Simulation summary

We ran PET-OMat-S (machine-learned potential) on In3AlMo2Sc (Fmm2, orthorhombic) and found that its average volume per atom is 19.5 Å³/atom.
When TlOsBr6 (R-3m, rhombohedral) is calculated with SevenNet-0 (machine-learned potential) (remark: doubtful: it relaxed to a cell whose proportions differ from the given one's by over 8%), the average volume per atom is 35.3 Å³/atom.
We ran DFT (r2SCAN) on Zn2CdS2Se (R3m, rhombohedral) and found that its average volume per atom is 22.4 Å³/atom.
When C10H4Cl5NO2S (P-1, triclinic) (-2% uniaxial strain along [001]) is calculated with rev-vdW-DF2, the average volume per atom is 14.9 Å³/atom. When unstrained C10H4Cl5NO2S (P-1) is measured, the volume is 15.86 Å³/atom (294 K, diffraction).